Computed values

AgCuCl2 (P3m1), +3.6% biaxial strain in the (0001) plane / AM05 (remark: without LO-TO splitting) / top zone-centre optical mode: 233 cm⁻¹
SnAuCu₂ (Fm3̄m) / SevenNet-l3i5 (machine-learned potential) (remark: without LO-TO splitting) / top zone-centre optical mode: 135 cm⁻¹
alpha-tin (Fd3̄m), under uniaxial strain of +1.6% in the [001] direction / PBEsol (remark: without LO-TO splitting) / top zone-centre optical mode: 182 cm⁻¹; vs measured: Sn (alpha-Sn, diamond structure, Fd-3m): highest zone-centre phonon = 197 cm⁻¹ (film, Raman spectroscopy)
CrW₃O₁₂ (P4/mmm) / SevenNet-l3i5 (machine-learned potential) (remark: without LO-TO splitting) / top zone-centre optical mode: 1041 cm⁻¹
titanium orthosilicate (F4̄3m) / AM05 (remark: without LO-TO splitting) / top zone-centre optical mode: 1070 cm⁻¹
cubic ZrO2 (Fm-3m) / PBEsol (remark: without LO-TO splitting) / top zone-centre optical mode: 566 cm⁻¹; vs measured: ZrO2 (monoclinic, P21/c): highest zone-centre phonon = 753 cm⁻¹ (powder, Raman spectroscopy)
VTeSe, 2D slab, in the NbTeSe lattice / MACE-MPA-0 (machine-learned potential) (remark: without LO-TO splitting) / top zone-centre optical mode: 259 cm⁻¹
graphite (carbon) (P6₃/mmc), -0.5% (0001) biaxial strain / optB88-vdW (remark: without LO-TO splitting) / top zone-centre optical mode: 1606 cm⁻¹; vs measured: unstrained C (graphite, P63/mmc): highest zone-centre phonon = 1588 cm⁻¹ (E1u infrared-active mode, infrared spectroscopy)
antifluorite Li2Se (Fm-3m) / PBE+D3 (remark: without LO-TO splitting) / top zone-centre optical mode: 362 cm⁻¹
collapsed tetragonal Ca122, -2.4% (110) biaxial strain / PET-OMat-S (machine-learned potential) (remark: without LO-TO splitting) / top zone-centre optical mode: 327 cm⁻¹
PbKCl₃ (Pm3̄m) / PBEsol (remark: without LO-TO splitting) / top zone-centre optical mode: 138 cm⁻¹
K₂Ge₂Cl₃Br₃ (P4̄m2) / LDA (remark: without LO-TO splitting) / top zone-centre optical mode: 222 cm⁻¹